According to PET-OMat-S+D3(BJ) (machine-learned potential), c-BAs ((001) plane strained biaxially by -3%) has a volume of 13 Å³ per atom. In experiments on unstrained BAs (F-43m), the volume is 13.63 Å³/atom (diffraction). At the DFT-PBEsol level, Sn [Cmce, orthorhombic] shows a volume of 30 Å³ per atom. Measurements on Sn (I41/amd) find a volume of 27.05 Å³/atom (diffraction). According to DFT (LDA), BeZnS<sub>2</sub> (beryllium zinc sulfide) [P3m1, trigonal] (+2% [0001] uniaxial strain) has a volume of 16 Å³ per atom. At the DFT-PBE level, WC-type MoP (at 16 GPa) shows a volume of 14 Å³ per atom. Measurements on MoP (P-6m2) at ambient pressure find a volume of 14.35 Å³/atom (diffraction). At the r2SCAN+D3(BJ) level, ordered Sn<sub>0.5</sub>Ge<sub>0.5</sub> [F-43m, cubic] shows a volume of 28 Å³ per atom. At the BLYP level, hcp Zn [P63/mmc] (at 20 GPa) shows a volume of 13 Å³ per atom. Measurements on Zn (P63/mmc) at ambient pressure find a volume of 15.21 Å³/atom (diffraction). According to SevenNet-0 (machine-learned potential), the In-Au-Pd-Cu compound InAuPdCu [P3m1, trigonal] has a volume of 20 Å³ per atom. According to DFT-PBEsol, B2 RuAl [Pm-3m, cubic] ((111) plane strained biaxially by -2.25%) has a volume of 13 Å³ per atom. In the lab, unstrained RuAl (Pm-3m) shows a volume of 13.39 Å³/atom (diffraction). At the rigid-ion Morse (force field) level, Sr<sub>3</sub>MgO<sub>4</sub> (strontium magnesium oxide) [Pm-3m, cubic] shows a volume of 16 Å³ per atom. At the DFT (r2SCAN) level, B2 LuAu [Pm-3m] (-1.5% biaxial strain in the (001) plane) shows a volume of 21 Å³ per atom. Experimentally, unstrained LuAu (Pm-3m) has a volume of 21.35 Å³/atom (diffraction). At the DFT-PBEsol level, rutile-type RhO<sub>2</sub> (at 1.5 GPa) shows a volume of 10 Å³ per atom. According to DFT-PBEsol, CaCl<sub>2</sub> (calcium chloride) [Fm-3m, cubic] has a volume of 24 Å³ per atom. Measurements on CaCl2 (Pnnm) find a volume of 28.09 Å³/atom (diffraction). According to SevenNet-l3i5 (machine-learned potential), CaZn2Sb2 [P-3m1] (+2% biaxial strain in the (0001) plane) has a volume of 27 Å³ per atom. As measured, unstrained CaZn2Sb2 (P-3m1) has a volume of 25.50 Å³/atom (diffraction). At the DFT-PBEsol level, ordered Mg<sub>0.75</sub>Zn<sub>0.25</sub>Te [P-43m, cubic] shows a volume of 32 Å³ per atom. According to PET-OMAD-S+D3(BJ) (machine-learned potential), InAl<sub>2</sub>As<sub>3</sub> (indium aluminum arsenide) [I-4m2, tetragonal] has a volume of 24 Å³ per atom. At the DFT (LDA) level, the Ti-Al compound TiAl<sub>2</sub> [Cmcm, orthorhombic] shows a volume of 15 Å³ per atom. Measurements on TiAl2 (Cmmm) find a volume of 16.09 Å³/atom (diffraction). At the non-SCC DFTB (tight binding) level, BN [F-43m] (-2% uniaxial strain along [110]) shows a volume of 6 Å³ per atom. Measurements on unstrained BN (F-43m) find a volume of 5.91 Å³/atom (diffraction). At the DFT (r2SCAN) level, cubic CaF<sub>2</sub> shows a volume of 13 Å³ per atom. As measured, CaF2 (Fm-3m) has a volume of 13.59 Å³/atom (diffraction). At the DFT-PBE level, HfTiCN [P3m1, trigonal] shows a volume of 11 Å³ per atom. According to BLYP, CdCN<sub>2</sub> [R-3m, rhombohedral] has a volume of 14 Å³ per atom. In the lab, it shows a volume of 13.10 Å³/atom (diffraction). According to DFT-PBEsol, LaYRu<sub>6</sub>B<sub>4</sub> (lanthanum yttrium ruthenium boride) [P6/mmm, hexagonal] has a volume of 13 Å³ per atom. At the RPBE level, L12 PtCu<sub>3</sub> shows a volume of 13 Å³ per atom. At the PET-OMat-S (machine-learned potential) level, B<sub>2</sub>AsN [P-4m2, tetragonal] shows a volume of 10 Å³ per atom. At the DFT-PBEsol level, In<sub>2</sub>GaPAs<sub>2</sub> [I-4m2, tetragonal] shows a volume of 25 Å³ per atom. At the PET-OMAD-S (machine-learned potential) level, CuAgBr2 [P4/mmm] shows a volume of 21 Å³ per atom. According to PBE+D3, 2H-SnS<sub>2</sub> has a volume of 23 Å³ per atom. According to DFT-PBEsol, antifluorite K<sub>2</sub>Se [Fm-3m, cubic] has a volume of 36 Å³ per atom. Measurements on it find a volume of 37.69 Å³/atom (diffraction). According to r2SCAN+SOC, YGa2 [P6/mmm] (at 4 GPa) has a volume of 20 Å³ per atom. When YGa2 (P6/mmm) at ambient pressure is measured, the volume is 21.05 Å³/atom (diffraction). According to DFT (r2SCAN), TaNb<sub>2</sub>N<sub>3</sub> (tantalum niobium nitride) [P-6m2, hexagonal] has a volume of 11 Å³ per atom. According to SevenNet-0 (machine-learned potential), the Mo-Co-Ni compound Mo<sub>2</sub>CoNi [Pmmm, orthorhombic] has a volume of 13 Å³ per atom. According to DFT-PBEsol, InGaAlP3 [P3m1] has a volume of 22 Å³ per atom. At the DFT (r2SCAN) level, TiNbC (titanium niobium carbide) [P3m1, trigonal] shows a volume of 14 Å³ per atom.